First-principles data

| Formula | Symmetry | Case | Method | Remark | Result | experimental value |
|---|---|---|---|---|---|---|
| Cd3Hg3S4Se2 | P1 | 1:1 superlattice | PET-MAD-S 1.6 (machine-learned potential) | - | Voigt–Reuss–Hill shear modulus 13.47 GPa; Young's modulus (Voigt–Reuss–Hill average) 37.29 GPa; maximum phonon frequency at Γ (simulation cell) 276.9 cm^-1; Poisson's ratio νH in the Hill approximation 0.384; polycrystalline longitudinal sound velocity 3.365 km/s; vt (polycrystal) 1.462 km/s | - |
| AgGaSeS | Pmm2 | 3:3 superlattice | DFT-PBEsol | - | Voigt–Reuss–Hill shear modulus 19.92 GPa; Young's modulus (Voigt–Reuss–Hill average) 54.27 GPa; Poisson's ratio νH in the Hill approximation 0.362; polycrystalline longitudinal sound velocity 4.167 km/s; vt (polycrystal) 1.936 km/s; Debye characteristic temperature from elastic data 229.8 K | - |
| AgGa3As2Se2 | P-4m2 | - | PET-MAD-S 1.6 (machine-learned potential) | - | Voigt–Reuss–Hill shear modulus 27.16 GPa; Young's modulus (Voigt–Reuss–Hill average) 70.45 GPa; C11 102.8 GPa; C12 23.18 GPa; C13 44.65 GPa; C33 89.81 GPa | - |
| Ni6SnSb | Fm-3m | 1:1 superlattice | PET-OMat-S (machine-learned potential) | - | Voigt–Reuss–Hill shear modulus 71.01 GPa; Young's modulus (Voigt–Reuss–Hill average) 186.5 GPa; Poisson's ratio νH in the Hill approximation 0.314; polycrystalline longitudinal sound velocity 5.232 km/s; vt (polycrystal) 2.727 km/s; Debye characteristic temperature from elastic data 387.5 K | - |
| PbCdSTe | R3m | - | PET-OMAD-S (machine-learned potential) | - | Voigt–Reuss–Hill shear modulus 6.22 GPa; Young's modulus (Voigt–Reuss–Hill average) 16.89 GPa; C11 57.25 GPa; C12 47.48 GPa; C13 9.17 GPa; C33 11.11 GPa | - |
| NiPtGe4 | P2/m | 1:1 superlattice | SevenNet-0 (machine-learned potential) | - | Voigt–Reuss–Hill shear modulus 22.09 GPa; Young's modulus (Voigt–Reuss–Hill average) 62.11 GPa; maximum phonon frequency at Γ (simulation cell) 245.9 cm^-1; Poisson's ratio νH in the Hill approximation 0.405; polycrystalline longitudinal sound velocity 3.975 km/s; vt (polycrystal) 1.585 km/s | - |
| CsGdSeS | P2/m | 1:1 superlattice | MACE-MPA-0+D3(BJ) (machine-learned potential) | - | Voigt–Reuss–Hill shear modulus 23.68 GPa; Young's modulus (Voigt–Reuss–Hill average) 58.69 GPa; Poisson's ratio νH in the Hill approximation 0.239; polycrystalline longitudinal sound velocity 3.582 km/s; vt (polycrystal) 2.097 km/s; Debye characteristic temperature from elastic data 220.5 K | - |
| Sc4RuCuAgGa | R-3m | 2:2 superlattice | SevenNet-0 (machine-learned potential) | - | Voigt–Reuss–Hill shear modulus 19.40 GPa; Young's modulus (Voigt–Reuss–Hill average) 54.38 GPa; C11 121.2 GPa; C12 79.12 GPa; C13 73.91 GPa; C33 131.5 GPa | - |
| BaCuSb | P6_3/mmc | - | DFT-PBEsol | - | Voigt–Reuss–Hill shear modulus 31.50 GPa; Young's modulus (Voigt–Reuss–Hill average) 78.20 GPa; C11 105.1 GPa; C12 32.05 GPa; C13 30.77 GPa; C33 66.84 GPa | - |
| LaScAg2Cd2P4 | P3m1 | 1:1 superlattice | PET-OMat-S (machine-learned potential) | - | Voigt–Reuss–Hill shear modulus 35.90 GPa; Young's modulus (Voigt–Reuss–Hill average) 92.87 GPa; C11 133.8 GPa; C12 50.10 GPa; C13 49.22 GPa; C33 111.8 GPa | - |
| Cd2Hg2SeTe3 | P3m1 | 2:2 superlattice | SevenNet-l3i5+D3(BJ) (machine-learned potential) | - | Voigt–Reuss–Hill shear modulus 9.81 GPa; Young's modulus (Voigt–Reuss–Hill average) 27.16 GPa; C11 52.28 GPa; C12 37.27 GPa; C13 26.88 GPa; C33 66.69 GPa | - |
| MnIrPt2 | P4/mmm | - | PET-OMat-S (machine-learned potential) | not the ground state | Voigt–Reuss–Hill shear modulus 115.8 GPa; Young's modulus (Voigt–Reuss–Hill average) 291.5 GPa; C11 308.2 GPa; C12 150.4 GPa; C13 145.4 GPa; C33 316.7 GPa | - |
| LiSePS | Pm | - | PET-MAD-S 1.6 (machine-learned potential) | - | Voigt–Reuss–Hill shear modulus 21.97 GPa; Young's modulus (Voigt–Reuss–Hill average) 53.46 GPa; maximum phonon frequency at Γ (simulation cell) 522.0 cm^-1; Poisson's ratio νH in the Hill approximation 0.217; polycrystalline longitudinal sound velocity 4.391 km/s; vt (polycrystal) 2.641 km/s | - |
| TaAu3Zn2 | P4/mmm | - | MACE-MPA-0 (machine-learned potential) | - | Voigt–Reuss–Hill shear modulus 34.68 GPa; Young's modulus (Voigt–Reuss–Hill average) 95.84 GPa; C11 165.5 GPa; C12 113.3 GPa; C13 125.5 GPa; C33 155.3 GPa | - |
| Ta6RhSb | P-4m2 | 2:2 superlattice | MACE-MPA-0 (machine-learned potential) | - | Voigt–Reuss–Hill shear modulus 76.63 GPa; Young's modulus (Voigt–Reuss–Hill average) 208.9 GPa; Poisson's ratio νH in the Hill approximation 0.363; polycrystalline longitudinal sound velocity 4.816 km/s; vt (polycrystal) 2.234 km/s; Debye characteristic temperature from elastic data 287.4 K | - |
| Ru3Co2Ni | P3m1 | - | MACE-MPA-0 (machine-learned potential) | - | Voigt–Reuss–Hill shear modulus 122.3 GPa; Young's modulus (Voigt–Reuss–Hill average) 312.7 GPa; C11 441.8 GPa; C12 165.7 GPa; C13 123.8 GPa; C33 409.7 GPa | - |
| AgCu2 | Cmcm | - | MACE-MPA-0 (machine-learned potential) | - | Voigt–Reuss–Hill shear modulus 35.06 GPa; Young's modulus (Voigt–Reuss–Hill average) 95.13 GPa; maximum phonon frequency at Γ (simulation cell) 194.8 cm^-1; Poisson's ratio νH in the Hill approximation 0.356; polycrystalline longitudinal sound velocity 4.128 km/s; vt (polycrystal) 1.950 km/s | - |
| CoPtNi | P-6m2 | - | EAM (force field) | - | Voigt–Reuss–Hill shear modulus 69.63 GPa; Young's modulus (Voigt–Reuss–Hill average) 190.2 GPa; C11 365.6 GPa; C12 200.1 GPa; C13 154.3 GPa; C33 378.4 GPa | - |
| MgYCuP2 | P3m1 | - | PET-OMAD-S (machine-learned potential) | - | Voigt–Reuss–Hill shear modulus 44.70 GPa; Young's modulus (Voigt–Reuss–Hill average) 113.1 GPa; C11 165.5 GPa; C12 52.16 GPa; C13 52.66 GPa; C33 97.35 GPa | - |
| TaMoIr4Co2 | C2 | 2 + 2 superlattice | PET-OMat-S (machine-learned potential) | - | Voigt–Reuss–Hill shear modulus 153.3 GPa; Young's modulus (Voigt–Reuss–Hill average) 389.8 GPa; Poisson's ratio νH in the Hill approximation 0.272; polycrystalline longitudinal sound velocity 5.324 km/s; vt (polycrystal) 2.981 km/s; Debye characteristic temperature from elastic data 409.8 K | - |
| tiemannite (HgSe) | - | - | DFT-PBEsol | - | Voigt–Reuss–Hill shear modulus 14.46 GPa; Young's modulus (Voigt–Reuss–Hill average) 39.67 GPa; C11 61.53 GPa; C12 46.45 GPa; C44 22.33 GPa; Poisson's ratio νH in the Hill approximation 0.372 | shear modulus 14.8 GPa (isotropic average of measured elastic constants), C11 59.5 GPa (300 K, 10 MHz ultrasonic pulse-echo), C12 46.4 GPa (ultrasonic), C44 22.01 GPa (300 K, 10 MHz ultrasonic pulse-echo), Poisson's ratio 0.361 (isotropic average of measured elastic constants) |
| TaNbCo | P4/nbm | 2:2 superlattice | PET-OMat-S (machine-learned potential) | - | Voigt–Reuss–Hill shear modulus 62.20 GPa; Young's modulus (Voigt–Reuss–Hill average) 169.4 GPa; Poisson's ratio νH in the Hill approximation 0.362; polycrystalline longitudinal sound velocity 4.937 km/s; vt (polycrystal) 2.297 km/s; Debye characteristic temperature from elastic data 308.0 K | - |
| Sc2SeSF2 | P2_1/m | 2:2 superlattice | PET-MAD-S 1.6 (machine-learned potential) | - | Voigt–Reuss–Hill shear modulus 51.69 GPa; Young's modulus (Voigt–Reuss–Hill average) 133.9 GPa; Poisson's ratio νH in the Hill approximation 0.295; polycrystalline longitudinal sound velocity 6.250 km/s; vt (polycrystal) 3.368 km/s; Debye characteristic temperature from elastic data 458.9 K | - |
| HfV2P | Cmcm | - | PET-MAD-S 1.6 (machine-learned potential) | - | Voigt–Reuss–Hill shear modulus 100.5 GPa; Young's modulus (Voigt–Reuss–Hill average) 250.9 GPa; Poisson's ratio νH in the Hill approximation 0.249; polycrystalline longitudinal sound velocity 5.866 km/s; vt (polycrystal) 3.393 km/s; Debye characteristic temperature from elastic data 456.6 K | - |